Simulation summary

HSE06 gives monoclinic Li2CO3 an average volume per atom of 10.0 Å^3/atom. In experiments on Li2CO3 (C2/c), the volume is 9.74 Å³/atom (diffraction).

r²SCAN+rVV10 predicts that monoclinic RbNaCu2O4 (P21/m, No. 11) has an average volume per atom of 15.6 Å^3/atom.

r²SCAN+rVV10 predicts that trigonal Ca3Mn2ZnP4 (P3m1, No. 156) has an average volume per atom of 21.2 Å^3/atom.

r²SCAN+U gives monoclinic RbMn2F8 (P2/m, No. 10) an average volume per atom of 16.3 Å^3/atom.